Q: What does r²SCAN give for trigonal ordered MgSe₀.₅Te₀.₅ in P3m1, trigonal ((0001) biaxial strain, ε = -1.5%)?
A: The energy relative to the unstrained cell is 3.224 meV/atom and the mean in-plane stress, positive in tension is -1.165 GPa.

Q: What does DD-r²SCANH give for rhombohedral Zn₂CdMg₂Se₅ in R3m, rhombohedral?
A: The theoretical band gap is 2.76 eV.

Q: What does HSEsol give for hexagonal ZnCuAs in P6₃mc, hexagonal (remark: doubtful)?
A: The theoretical smallest direct gap is 0.260 eV.

Q: What does HSE06 give for rhombohedral Mg₂Zn₂SeTe₃ in R3m, rhombohedral (uniaxially strained by -2% along [11-20])?
A: The lowest optical phonon at the zone centre (negative if imaginary) is 31.31 cm⁻¹.

Q: What does PBEsol give for wurtzite gallium phosphide?
A: The formation energy is -0.40 eV per atom.
In experiments on GaP (cubic, F-43m), the formation enthalpy is -102 kJ/mol.

Q: What does PBEsol give for zinc aluminate spinel?
A: The lowest optical phonon at the zone centre (negative if imaginary) is 187.5 cm⁻¹, the mean electronic relative permittivity is 3.484, the long-wavelength refractive index (mean over directions) is 1.867 and the birefringence (extraordinary less ordinary index) is 0.000.
When it is measured, the refractive index is 1.805 (at 589 nm).

Q: What does SevenNet-0 (machine-learned potential) give for CsZnBiBr6 in P312?
A: The shear modulus (Hill average) is 4.50 GPa, the Young's modulus (Hill average) is 12.00 GPa, the elastic constant C11 is 23.55 GPa, the elastic constant C12 is 12.62 GPa, the elastic constant C13 is 8.29 GPa and the elastic constant C33 is 12.03 GPa.

Q: What does r²SCAN+rVV10 give for PdSiS4 in C2/m?
A: The formation energy is -0.58 eV per atom.